Within rVV10, α-diarsenic tritelluride is found to have a modulus of elasticity in shear (isotropic) of 17.2 GPa, a Young's modulus of a randomly oriented polycrystal of 42.9 GPa, an aggregate Poisson's ratio of 0.246, a single-crystal elastic constant C11 of 44.3 GPa, a single-crystal elastic constant C12 of 10.8 GPa and a single-crystal elastic constant C13 of 12.1 GPa.
Within PBE0, Li2In2SiS6 [Cc] is found to have a lattice parameter along the a axis of 12.172 Å, a b of 7.095 Å, a c-axis length of 12.148 Å and a β of 110.00 deg. When Li2In2SiS6 (Cc) is measured, a = 12.074, b = 7.022, c = 12.08 Å (single crystal, 296 K, single-crystal diffraction, on the paper's own axes).
Within PBE, cubic spinel trigermanium tetranitride is found to have a modulus of elasticity in shear (isotropic) of 158 GPa, a Young's modulus of a randomly oriented polycrystal of 379 GPa, an aggregate Poisson's ratio of 0.203, a single-crystal elastic constant C11 of 347 GPa, a single-crystal elastic constant C12 of 145 GPa and a single-crystal elastic constant C13 of 145 GPa. Measurements on it find a shear modulus of 141 GPa (γ, spinel, nanoindentation).
ErPdBi [F-43m] was studied in r2SCAN+D3, where its single-crystal elastic constant C33 equals 150 GPa, its single-crystal elastic constant C44 equals 47.7 GPa and its single-crystal elastic constant C66 equals 47.7 GPa.
BiTeCl [P63mc] was studied in rVV10, where its average volume per atom equals 33.7 Å³ per atom.
α-tetraphosphorus trisulfide was studied in vdW-DF2, where its lattice parameter along the a axis equals 11.021 Å, its b equals 10.022 Å and its c-axis length equals 14.080 Å. In experiments on P4S3 (Pnma), a = 10.456, b = 9.548, c = 13.625 Å (diffraction, on the paper's own axes).
Within PBEsol, indium tribromide (InBr3) [C2/m] is found to have an average volume per atom of 32.6 Å³ per atom. Measurements on it find a volume of 30.33 Å³/atom (diffraction).
NaCl-type stannous telluride was studied in PET-OMat, harmonic, on a structure that the potential relaxed and DFT didn't (remark: negative for an imaginary frequency, so the structure is unstable in this method; without LO-TO splitting), where its highest phonon wavenumber at q = 0 (without LO–TO splitting) equals -28 cm⁻¹. Experiment gives SnTe (Fm-3m) a zone-centre TO phonon of 3.2 meV (rock salt, 4 K).
Within r2SCANh, inverse spinel magnesium ferrite [Imma] is found to have a spin moment per Fe atom of 3.93 Bohr magnetons. In the lab, MgFe2O4 (spinel, Fd-3m) shows an ordered moment of 3.89 μB (for Fe, Fe3+ on tetrahedral A site, 14 mol% Mg on A sites, neutron diffraction).
Within optB86b-vdW, TaPt3 [P2_1/m] is found to have an average volume per atom of 15.7 Å³ per atom. Measurements on TaPt3 (P21/m) find a volume of 15.35 Å³/atom (diffraction).
Within MS2, CsTi3Bi5 [P6/mmm] is found to have an average volume per atom of 30.7 Å³ per atom.
A15 niobium-three-tin was studied in PBEsol, where its lattice parameter along the a axis equals 5.259 Å. In the lab, Nb3Sn (Pm-3n) shows a = 5.293 Å (cubic A15, 300 K, X-ray powder diffraction).
Within PBE0, KIO4 [I41/a] is found to have a calculated energy band gap of 5.36 eV.
Ba3ZnSb2O9 [P63/mmc] was studied in revPBE+D3, where its average volume per atom equals 14.6 Å³ per atom. Experimentally, Ba3ZnSb2O9 (P63/mmc) has a volume of 14.29 Å³/atom (diffraction).
Within r2SCAN, antifluorite diberyllium carbide is found to have a lattice parameter along the a axis of 4.327 Å. Experiment gives Be2C (Fm-3m) a = 4.34 Å (CaF2 type).
NaCl-type thulium monoarsenide was studied in HSEsol (remark: 4f levels left out), where its calculated energy band gap equals 0.00 eV.
Within HSE06+D3, ScSI [Pmmn] (remark: it relaxed far from the starting structure) is found to have an average volume per atom of 27.8 Å³ per atom.
BaTm2CuO5 [Pnma] was studied in HSE06 (remark: 4f levels left out), where its calculated E_g (direct) equals 3.78 eV.
Within SCAN, YAuGe [P6_3mc] is found to have a longitudinal wave velocity v_l of 4.22 km s⁻¹, a transverse sound velocity of 2.28 km s⁻¹ and a Debye temperature θ_D of 274 K. Measurements on YAuGe (P63mc) find a Debye temperature of 289 K (calorimetric, T^3 term of the low-temperature specific heat).
Within MS2, L12 Fe3Pt [Pm-3m] is found to have a net spin moment of 0.86 μ_B/atom. Experiment gives it a saturation moment per atom of 2.24 μB (Cu3Au type, 0 K, ordered state).
trimagnesium diborate (Mg3(BO3)2) [Pnnm] was studied in PBEsol, where its optical permittivity ε_opt equals 2.93.
RuIn3 [P4_2/mnm] was studied in LAK, where its ΔE_f equals -0.28 eV atom⁻¹.
Within revPBE+D3, ZrSnS3 [Pnma] is found to have a lattice parameter along the a axis of 8.974 Å, a b of 3.689 Å and a c-axis length of 13.489 Å. Experimentally, it has a = 9.188, b = 3.717, c = 13.839 Å (diffraction, on the paper's own axes).
Within MACE-MPA-0 (a learned potential that was trained on PBE), at its own relaxed structure and not DFT's, monoclinic chromous sulfide (remark: in space group P6_3/mmc) is found to have an average volume per atom of 14.3 Å³ per atom. Measurements on CrS (P63/mmc) find a volume of 14.81 Å³/atom (diffraction).
CsCl-type iron monoaluminide was studied in r2SCAN+rVV10, where its spin moment per Fe atom equals 2.23 Bohr magnetons. Measurements on it find an ordered moment of 0 μB (for Fe).
orthorhombic caesium lead bromide (after r2SCAN+rVV10 structural relaxation) was studied in evGW0, where its calculated E_g (direct) equals 3.84 eV.
SmRh2 [Fd-3m] was studied in AM05, where its average volume per atom equals 17.5 Å³ per atom. In the lab, it shows a volume of 17.61 Å³/atom (diffraction).
Within PBE, pyrite-type ruthenium(IV) sulfide [Pa-3] is found to have a lattice parameter along the a axis of 5.649 Å. Measurements on it find a = 5.6 Å (pyrite, 298 K, X-ray diffraction).
Within PBE, 3R-silver indium oxide is found to have a lattice parameter along the a axis of 3.336 Å and a c-axis length of 19.087 Å. As measured, it has a = 3.276, c = 18.875 Å (3-layer polytype, powder X-ray diffraction).
filled skutterudite CeFe4P12 was studied in r2SCAN, where its bulk modulus B equals 169 GPa. When CeFe4P12 (Im-3) is measured, the bulk modulus is 162 GPa (filled skutterudite, high-pressure X-ray diffraction).
Within RPA, alpha-silver gallate [R-3m] (using the r²SCAN-relaxed structure) is found to have a bulk modulus B of 152 GPa. When AgGaO2 (R-3m) is measured, the bulk modulus is 169 GPa (3-layer polytype, powder, synchrotron XRD to 9.7 GPa).
Within PBE, RbCu2VS4 [Ama2] is found to have a lattice parameter along the a axis of 7.536 Å, a b of 18.741 Å and a c-axis length of 5.436 Å. When it is measured, a = 7.382, b = 18.187, c = 5.413 Å (293 K, diffraction, on the paper's own axes).